Calculated properties

DFT-r2SCAN gives B1 InN (remark: without LO-TO splitting) a highest phonon wavenumber at q = 0 (without LO–TO splitting) of 284 cm-1. As measured, InN (F-43m) has a highest zone-centre phonon of 457 cm⁻¹ (film, Raman scattering).
PET-MAD-S 1.6 (machine-learned potential) predicts that W6Nb in Fmmm, #69 (remark: without LO-TO splitting) has a highest phonon wavenumber at q = 0 (without LO–TO splitting) of 198 cm-1.